Q: What does LAK give for GeSi2N4 (No. 11)?
A: The theoretical band gap is 4.4 eV.

Q: What does HSE03 give for baddeleyite-type TiO2 (P21/c) (-0.5% biaxial strain in the (010) plane)?
A: The theoretical band gap is 3.4 eV.
In the lab, unstrained TiO2 (tetragonal) shows a band gap of 3.05 eV.

Q: What does HSE06@PBE give for a sheet of Mo2S3Se (+0.5% biaxial strain in its plane)?
A: The theoretical band gap is 2.2 eV.

Task: estimate the PBE0@PBE result for Ga3AlO6 (Cm) (+1% biaxial strain in the (100) plane).
Answer: theoretical band gap 4.8 eV
When Al0.5Ga1.5O3 (alloy, monoclinic beta, C2/m) is measured, the band gap is 5.15 eV (film, XPS energy loss onset).

Q: What does DFT (LDA) give for Sn4SiGe3 (No. 156) (+3% biaxial strain in the (0001) plane, other dimensions held)?
A: The theoretical band gap is 0.0 eV.

Q: What does HSEsol give for ScPbSe2I (I-4m2)?
A: The theoretical band gap is 1.5 eV.

Task: estimate the TASK result for PbSi7C8 (No. 156).
Answer: theoretical band gap 0.6 eV

Q: What does PBE+D3(BJ) give for InAl2Sb3 (P3m1)?
A: The theoretical band gap is 0.8 eV.

Q: What does PBE0@PBE give for InGaAl2Sb4 (P-4m2)?
A: The theoretical band gap is 1.6 eV.

Task: estimate the hybrid DFT (HSE06) result for BAlAsSb (No. 160).
Answer: theoretical band gap 0.0 eV

Task: estimate the DFT (PBEsol) result for RbMnSb (No. 129) (+3% biaxial strain in the (001) plane).
Answer: theoretical band gap 0.8 eV

Task: estimate the PBEsol0 result for GeSi3 (No. 156).
Answer: theoretical band gap 1.5 eV